DFT results

compound	symmetry	case	method	volume [Å³ per atom]	measured
TiSnSi2Ge4	P-42m	1 + 1 superlattice	DFT-PBE	24.5	-
monoclinic ordered In0.5Ga0.5P0.5As0.5	Pm	-	DFT (LDA)	23.8	-
fcc Co	-	-	SevenNet-l3i5 (machine-learned potential)	10.9	volume 11.13 Å³/atom (diffraction)
hexagonal BaAuBi	P63/mmc	-	RPBE	35.1	volume 31.84 Å³/atom (diffraction)
orthorhombic ordered Cd0.5Zn0.5Se0.5S0.5	Pmm2	1/1 superlattice	Stillinger-Weber (force field)	23.7	-
hexagonal TiMoS4	P-6m2	-	PBE+D3(BJ)	17.7	-
PtPdSi2	P21/m	-	DFT-PBEsol	14.8	-
cubic ThBi3	Pm-3m	-	PET-OMat-S (machine-learned potential)	30.8	-
NaCl-type CaTe	-	-	PET-MAD-S 1.6 (machine-learned potential)	32.6	volume 31.93 Å³/atom (diffraction)
tetragonal ordered Mg0.5Zn0.5O	P-4m2	3/3 superlattice	DFT-PBEsol	11.9	-
orthorhombic PdAuSn8	C222	-	MACE-MPA-0 (machine-learned potential)	25.4	-
orthorhombic ordered Cd0.5Mg0.5Se0.25Te0.75	Pmm2	-	DFT-PBE	33.5	-
zinc-blende SiGe	F-43m	1 + 1 superlattice	DFT-PBEsol	21.2	-
trigonal ZrTiNbN3	P3m1	-	PET-MAD-S 1.6 (machine-learned potential)	10.8	-
trigonal ordered Zn0.5Cd0.5Se0.5Te0.5	P3m1	1/1 superlattice	PET-OMat-S (machine-learned potential)	29.7	-
rhombohedral Hg2PbGeO6	R32	2/2 superlattice	DFT-PBE	13.3	-